DFT results

compound & space group & case & observed & method & remark & calculated band gap [eV] \\
\hline
orthorhombic ScPb2TaO6 & Pmm2 & -0.5% biaxial strain in the (001) plane & - & hybrid DFT (HSE06) & - & 3.53 \\
monoclinic GeSi2N4 & Pm & +1.6% uniaxial strain along [100] & - & DFT (PBEsol) & - & 3.61 \\
hexagonal boron nitride & P6_3/mmc & +2.4% biaxial strain in the (0001) plane & unstrained BN (hexagonal, P63/mmc): band gap = 6.4 eV (approximate) & GW (G₀W₀@PBEsol) & - & 4.97 \\
trigonal ZrSSe & P3m1 & - & ZrSSe (alloy, P-3m1): band gap = 1.32 eV (optical absorption) & PBE+D3(BJ) & - & 0.40 \\
trigonal HfZrNbN3 & P3m1 & +2.4% biaxial strain in the (0001) plane & - & LAK & - & 0.00 \\
rhombohedral TiCrN2 & R-3m & at 6 GPa & - & r2SCAN+rVV10 & doubtful & 0.00 \\
hexagonal LaYBr3Cl3 & P-6 & +2.25% biaxial strain in the (0001) plane & - & DFT (PBEsol) & - & 3.28 \\
rhombohedral Ga2InN3 & R3 & +0.8% uniaxial strain along [0001] & - & mBJ & - & 1.91 \\